DFT results

Crystal & Symmetry & Case & Functional & Remark & Result & measured \\
\hline
PbZrO3 & Amm2 & - & DFT-r2SCAN & - & volume 14.7 Å3/atom & volume 14.36 Å³/atom (diffraction) \\
β-gallium sesquioxide & C2/m, no. 12 & - & DFT (LDA) & - & lattice constant a 12.15 angstrom; unit-cell parameter b 3.023 angstrom; c-axis lattice parameter 5.764 angstrom; density 6.053 g/cm3; mean nearest-neighbor separation 1.851 angstrom; ∠(a, c) of the conventional cell 103.8 deg & a = 4.982, c = 13.433 Å (298 K, on the paper's own axes), density 5.9 g/cm³ (β) \\
In2Ga2P3As & Amm2 & - & GLLB-SC & - & CBM effective mass 0.09 mₑ & - \\
ordered CsBr$_{0.5}$I$_{0.5}$ & P4/mmm, no. 123 & (110) slab, 15.5 Å slab & DFT-PBE & - & conduction band minimum below the vacuum level 1.39 eV & - \\
perovskite MgGeO3 & Pnma & (100) surface, 7.7 Å film & HSE06@PBE & - & ionization potential 7.86 eV & - \\
hexagonal yttrium sesquioxide & P-3m1, no. 164 & (11-20) slab, 3.7 Å slab & HSE06@PBE & - & theoretical band gap E$_g$ 4.24 eV & bulk Y2O3 (cubic, Ia-3): band gap 5.6 eV \\
ordered Sc$_{0.5}$In$_{0.5}$N & Cm, no. 8 & - & optB86b-vdW & doubtful: it includes the strain energy of another functional's geometry & formation energy per atom -0.98 eV atom⁻¹ & - \\
ScIn$_2$N$_3$ & Immm, no. 71 & - & PET-OMat-S (machine-learned potential) & - & transverse sound velocity v$_t$ of the polycrystalline aggregate 3.690 km s⁻¹; Θ$_D$ (elastic) 525.5 K & - \\
WC-type niobium(III) nitride & P-6m2, no. 187 & - & DFT-PBEsol & - & formation energy per atom -1.33 eV atom⁻¹ & NbN (phase not stated): formation enthalpy -56.2 kcal/mol (298 K) \\
Heusler ScCu2In & Fm-3m & - & DFT-PBE & - & average DOS within approximately ±0.2 eV of the Fermi level 0.361 states/eV per atom; mean Fermi speed 5.981 10⁵ m/s & - \\
W$_2$Mo$_2$SSe$_7$ & P3m1, no. 156 & neutral antisite Se on the Mo sublattice (site 2 of 2), 36-site supercell, all Δμ = 0 relative to the elemental phases & PBE+D3(BJ) & - & ΔE$_f$ 4.98 eV & - \\
InGaAl2N4 & Pm & neutral N vacancy (site 3 of 4), 32-atom cell & DFT-PBEsol & - & average outward breathing displacement of the defect's nearest neighbours 0.017 angstrom; largest host-atom relaxation distance 0.080 angstrom & - \\
TaNb & Cmmm & (010) surface, 9.3 Å film & optB88-vdW & - & average DOS within approximately ±0.2 eV of the Fermi level 1.287 states/eV per atom & - \\
rock-salt RbH & Fm-3m & (110) surface, 8.4 Å film & optB86b-vdW & - & γ$_{surf}$ 0.35 J m-2 & - \\
PbGe & F-43m, no. 216 & (110) slab, 6.8 Å slab & DFT-PBEsol & doubtful: it includes the strain energy of another functional's geometry & γ$_{surf}$ 0.59 J m-2 & - \\
In3AlGa2N6 & Cm & - & GFN1-xTB (tight binding) & - & transverse sound velocity v$_t$ of the polycrystalline aggregate 2.582 km s⁻¹; Θ$_D$ (elastic) 350.2 K & - \\
beta-elemental tin & I4$_1$/amd, no. 141 & - & DFT (LDA) & - & average DOS within approximately ±0.2 eV of the Fermi level 0.476 states/eV per atom; mean Fermi speed 12.73 10⁵ m/s & - \\
Al2PAs & R3m & (11-20) surface, 7.9 Å film & HSE03 & - & theoretical band gap E$_g$ 1.77 eV & - \\
Mg$_2$SnSiN$_4$ & I-4, no. 82 & Ge substituting for Si, substituted fraction x = 1/4 & DFT-r2SCAN & - & theoretical largest spacing between adjacent energy levels near the Fermi level 2.694 eV; theoretical HOMO-LUMO gap 2.694 eV & - \\
TiNbCN & I-4m2 & - & rVV10 & doubtful: it includes the strain energy of another functional's geometry & formation energy per atom -1.06 eV atom⁻¹ & - \\
θ-aluminum(III) oxide & - & (100) slab, 17.2 Å slab & DFT-PBE & - & ionization potential 7.04 eV & - \\
Pd$_3$Ni$_4$Ge$_4$Si & Fmm2, no. 42 & In substituting for Pd (site 1 of 2), substituted fraction x = 1/6 & DFT (LDA) & - & average DOS within approximately ±0.4 eV of the Fermi level 0.477 states/eV per atom & - \\
rutile GeO2 & P42/mnm & (001) surface, 7.2 Å film & revTPSS & - & ionization potential 6.98 eV & - \\
ordered Cd$_{0.5}$Zn$_{0.5}$S & R3m, no. 160 & (11-20) slab, 5.9 Å slab & DFT-PBEsol & - & theoretical minimum vertical band gap 2.174 eV & - \\
Ta2WCN2 & Amm2 & (010) surface, 18.4 Å film & DFT-PBE & - & mean nearest-neighbor separation 2.053 angstrom; geometric slab thickness excluding atomic radii 17.27 angstrom; minimum interatomic distance 1.967 angstrom & - \\
ZrTi$_2$N$_3$ & P-3m1, no. 164 & (10-10) slab, 5.3 Å slab & DFT-r2SCAN & - & electron work function 4.09 eV & - \\
PdSeS & Pca2$_1$, no. 29 & (100) slab, 11.7 Å slab & DFT-PBE & - & ionization potential 5.08 eV & - \\
B$_3$P$_2$Sb & I-4m2, no. 119 & - & HSE06@PBE & - & theoretical band gap E$_g$ 1.11 eV & - \\
ScRu2 & P63/mmc & Ti substituting for Sc, 25% Ti & DFT-r2SCAN & doubtful: the average over energy may be far from the value at the Fermi level itself, and can even change the other way & average DOS within approximately ±0.4 eV of the Fermi level 1.005 states/eV per atom & - \\
ordered Sn$_{0.5}$Si$_{0.5}$O$_2$ & I4$_1$/amd, no. 141 & neutral Sn vacancy, 36-site supercell, all Δμ = 0 relative to the elemental phases & DFT-r2SCAN & doubtful: it includes the strain energy of another functional's geometry & ΔE$_f$ 12.28 eV & - \\
Fe$_2$Co$_4$Ni & C2/m, no. 12 & - & DFT (LDA) & - & average DOS within approximately ±0.2 eV of the Fermi level 0.966 states/eV per atom; spin polarization near E$_F$ -68.23 %; maximum site-projected spin moment 2.628 Bohr magnetons & - \\
Ge$_4$S$_2$SeTe & Cm, no. 8 & (010) slab, 5.9 Å slab & DFT-PBEsol & - & mean nearest-neighbor separation 2.446 angstrom; geometric slab thickness excluding atomic radii 4.191 angstrom; minimum interatomic distance 2.213 angstrom & - \\